Calculated properties

[DFT-r2SCAN] MnCo5Pt2 [I4/mmm]: volume = 12.6 Å³ per atom
[DFT-r2SCAN] aluminium oxide [R3m, rhombohedral]: volume = 9.0 Å³ per atom [observed: Al2O3 (R-3c): volume = 8.50 Å³/atom (diffraction)]
[DFT-PBEsol] ZrIn₂Si [I4/mmm, tetragonal]: volume = 19.6 Å³ per atom
[DFT-PBEsol] BaSrCu₂Sb₂ [Imm2, orthorhombic]: volume = 26.7 Å³ per atom